## Cl5 Cs2 Mo1 O1 [I4mm], (100) facet, 14.3 Å film
LDA results
net moment: 0.11 μB/atom

## Ba2 N3 Ta1 [C2/c], (001) facet, 6.6 Å film
r2SCAN results
surface energy: 0.75 J/m2

## Nb2WMo [F-43m], (110) surface, 6.8 Å film
SevenNet-0 (machine-learned potential) results
surface energy: 2.66 J/m2

## BaAl2Te4 [P4/nbm], (100) surface, 16.9 Å film
LDA results
remark: doubtful: it includes the strain energy of another functional's geometry
surface energy: 0.30 J/m2

## Hf3W3C4Si2 [P3m1]
r2SCAN results
energy of formation: -0.43 eV/atom

## Au1 Mg5 Zn2 [Fmmm], neutral Au(i), 32-atom cell, from the pure elements
MS-PBEl results
remark: doubtful: it includes the strain energy of another functional's geometry
defect formation energy: 0.15 eV

## Zr2CoGa [P21/m]
MVS results
density of states within about 0.2 eV of the Fermi level: 0.658 states/eV per atom

## Ge3 Mo12 Pt1 [Pmmm], As(Ge) (site 2 of 2), 1 in 6
r2SCAN+SOC results
density of states within about 0.4 eV of the Fermi level: 0.507 states/eV per atom

## Mg2ZrPt3 [P-3m1], neutral Zr-on-Pt antisite (next to 4 Mg and 4 Zr), 36-atom cell
OFR2 results
density of states within about 0.4 eV of the Fermi level: 0.582 states/eV per atom

## S2 Se2 Sn1 Ti1 [Cm], neutral Va(Se) (site 3 of 3), 36-atom cell
r2SCAN results
mean outward shift of the defect site's first shell of neighbours: 0.356 Å
largest shift of a host atom: 0.448 Å

## V2CdBr6, neutral V-on-Br antisite (next to 3 V) in a sheet, 27-atom cell, from the pure elements
LDA results
remark: not the ground state; doubtful: it includes the strain energy of another functional's geometry
defect formation energy: 5.82 eV

## Bi1 Ga1 Sb2 Se6, Cd(Ga) in a sheet, 1 in 4
HISS results
remark: doubtful
work function: 6.08 eV

## In1 Pt4, (100)-oriented film, about 9 Å thick ({310} on the underlying cubic axes), with Ni for the outermost Pt
r2SCAN results
density of states within about 0.2 eV of the Fermi level: 0.597 states/eV per atom
spin polarisation near the Fermi level: -20.49 %
largest spin moment on one atom: 1.173 μB

## Na2 Ni1 O4 Sn1 [P2/m], neutral Va(Na) (site 2 of 2), 32-atom cell
LDA results
net spin moment of the cell: 7 μB
largest spin moment on one atom: 1.437 μB

## hexagonal BaFeO3, K(Ba) (site 2 of 2), 1 in 6
PBEsol results
density of states within about 0.4 eV of the Fermi level: 0.278 states/eV per atom
spin polarisation near the Fermi level: -18.49 %
net spin moment of the cell: 20.54 μB
largest spin moment on one atom: 3.438 μB

## Ga1 In1 Ir2 [P4/mmm], (110) facet, 8.4 Å film
HSE06 results
density of states within about 0.2 eV of the Fermi level: 0.509 states/eV per atom

## Ga5 Pt1 U1 [P4/mmm]
r2SCAN results
remark: not the ground state; doubtful
spin polarisation near the Fermi level: 20.52 %
largest spin moment on one atom: 2.073 μB
measured: ordered moment = 0.24 μB (for U, neutron diffraction)

## TiNb2Ni3Cu3Al3 [Imm2]
PBEsol results
density of states within about 0.4 eV of the Fermi level: 0.445 states/eV per atom
shear modulus (Hill average): 60.69 GPa
Young's modulus (Hill average): 163.5 GPa
highest zone-centre vibration of the computed cell: 323.7 cm⁻¹
energy of mixing from TiNiCuAl and NbNiCuAl in the F-43m structure: -14.58 meV/atom
Poisson's ratio (Hill average): 0.347

## Lu5 Ni2 Ru4 Y1 [I4/mmm]
PET-OMat-S (machine-learned potential) results
energy of formation: -0.46 eV/atom

## Ag1 Zn1 [Fd-3m]
HSE06 results
volume: 16.3 Å³/atom
measured: Ag1 Zn1 (Pm-3m): volume = 15.72 Å³/atom (diffraction)

## fcc Ir [Fm-3m], Ge substituting for Ir, 1 in 27
r2SCAN results
lattice constant a: 3.845 Å
mean distance from the doped site to its 12 nearest neighbours: 2.711 Å
change in volume per atom: 0.057 %

## Mn4FeNi5 [C2/m], (100) surface, 11.5 Å film
HSE06 results
density of states within about 0.2 eV of the Fermi level: 0.146 states/eV per atom
spin polarisation near the Fermi level: 80.62 %
largest spin moment on one atom: 4.211 μB

## Mo3 Se10 W2, P(Se) (site 2 of 5) in a sheet, 1 in 20
HISS results
remark: doubtful: the result may have an error that comes from the set-up or the analysis
largest spin moment on one atom: 0.316 μB

## Cd1 Pb1 Se1 Te1 [R3m], neutral Te(Pb), 28-atom cell
HSE06 results
calculated widest gap near the Fermi level: 1.022 eV
calculated gap between filled and empty levels: 0.000 eV

## Pt2 Ru5 [Immm], (010) facet, 9.5 Å film
vdW-DF results
work function: 4.82 eV

## FrOsF6 [R-3]
r2SCAN+D3(BJ)-ATM results
largest spin moment on one atom: 1.671 μB

## Al1 Cl1 H4 Na2 O4 [P4/nmm], neutral Cl(i), 48-atom cell
LDA results
calculated widest gap near the Fermi level: 2.782 eV
calculated gap between filled and empty levels: 0.594 eV

## Ga2 In3 N6 Sc1 [Pmm2]
r2SCANh results
calculated band gap: 1.72 eV

## Ge1 Ti2 [I4/mcm], In(Ge), 1 in 8
HSE06 results
substitution energy: 2.45 eV

## Mo4AlGeC2 [Amm2]
PBEsol results
density of states within about 0.4 eV of the Fermi level: 0.589 states/eV per atom

## Hf1 Se6 Sn2 [P-31m], isolated sheet, 2 layers
r2SCAN+D3(BJ) results
calculated band gap: 0.68 eV

## Cu1 F6 Pb1 [R-3]
LDA results
density of states within about 0.2 eV of the Fermi level: 0.358 states/eV per atom
spin polarisation near the Fermi level: -98.79 %
largest spin moment on one atom: 0.787 μB